Calculations on tetragonal Li2U3V2O15 [I41/amd] with HSE06 hybrid DFT yield a calculated bandgap of 4.27 eV.
With HSE06 hybrid DFT, we obtain for monoclinic Cu2SiS3 [Cc] a calculated bandgap of 1.76 eV. Experiment gives it a band gap of 2.56 eV (powder).
With r2SCAN meta-GGA, we obtain for triclinic Li2CaMgAl2N4 [P-1] a calculated bandgap of 3.75 eV.
Calculations on TaCr2 [Fd-3m] with DFT (PBEsol) yield a calculated bandgap of 0.00 eV.